First-principles data

Al4HfTiO10 [No. 38], +2.4% biaxial strain in (001), no Poisson relaxation / LAK / electron effective mass: 4.00 m_e
Sn6GePb9 [No. 160] / PET-MAD-S 1.6 (machine-learned potential) (remark: without LO-TO splitting) / highest zone-center phonon: 175 cm-1
δ-TiH2 [Fm-3m], -2.25% biaxial strain in the (110) plane, other dimensions held / PET-OMat-S (machine-learned potential) (remark: without LO-TO splitting) / highest zone-center phonon: 1340 cm-1
GaAl5P5Sb [No. 8] / LDA (remark: doubtful) / hole mass (harmonic mean over directions): 0.302 m_e
MgZnAl4O8 [No. 216], +2.25% biaxial strain in (001), no Poisson relaxation / SevenNet-l3i5 (machine-learned potential) / energy relative to the unstrained cell: 12.07 meV/atom / mean in-plane stress, positive in tension: 8.391 GPa
rock-salt BaS [Fm-3m] / MACE-MPA-0+D3(BJ) (machine-learned potential) / volume: 33 Å³/atom [measured: volume = 32.58 Å³/atom (diffraction)]
Cu7Ni [No. 225] / GFN1-xTB (tight binding) / lowest optical phonon at the zone centre (negative if imaginary): 73.84 cm⁻¹
Si4GeSn3 [No. 8], under biaxial strain of -1.5% in the (001) plane / LDA / density of states within about 0.2 eV of the Fermi level: 0.121 states/eV per atom / energy relative to the unstrained cell: 4.272 meV/atom / mean in-plane stress, positive in tension: -1.902 GPa
CoO [No. 166] / r²SCAN / density of states within about 0.4 eV of the Fermi level: 0.675 states/eV per atom / largest spin moment on one atom: 2.510 μB [measured: CoO (NaCl type): ordered moment = 3.8 μB (for Co, low temperature, type 2 structure, moment 11.5 deg from [001], neutron diffraction)]
As3Ga2AlN6 [No. 8] / SevenNet-l3i5+D3(BJ) (machine-learned potential) / shear modulus (Hill average): 40.01 GPa / Young's modulus (Hill average): 105.1 GPa / Poisson's ratio (Hill average): 0.314 / longitudinal speed of sound in a polycrystal: 5.460 km/s / transverse speed of sound in a polycrystal: 2.844 km/s / elastic Debye temperature: 399.9 K
ReMoS4 [P-6m2] / PBE+D3(BJ) / density: 6.681 g/cm³ / mean distance to the nearest neighbour: 2.398 Å / lattice constant a: 3.139 Å / lattice constant c: 11.96 Å / mean distance from the Re site to its 6 nearest neighbours: 2.397 Å
HfTi2SiO8 [Pmmm], at 5 GPa / GGA-PBE / calculated band gap: 1.3 eV